First-principles data

Q: What does r2SCAN meta-GGA give for a neutral missing oxygen atom in reidite (zirconium orthosilicate) (24-atom supercell)?
A: The calculated maximum gap around the Fermi energy is 2.522 eV and the calculated ε(lowest unoccupied) − ε(highest occupied) is 2.522 eV.
In the lab, undoped ZrSiO4 (I41/amd) shows a band gap of 7.1 eV (estimate from synchrotron-excited luminescence spectra).

Task: estimate the DFT (PBEsol) result for the (100) surface of MgTaNbO6 in P-421m (9.5 Å film).
Answer: electron affinity χ 5.11 eV

Q: What does DFT (PBEsol) give for PdPt₃S₃Te in No. 6?
A: The Voigt–Reuss–Hill shear modulus is 22.41 GPa and the E_Hill is 63.31 GPa.

Task: estimate the r2SCAN meta-GGA result for the (100) surface of Sc3In2N5 in C2/m (13.8 Å film).
Answer: surface energy γ 2.61 J/m^2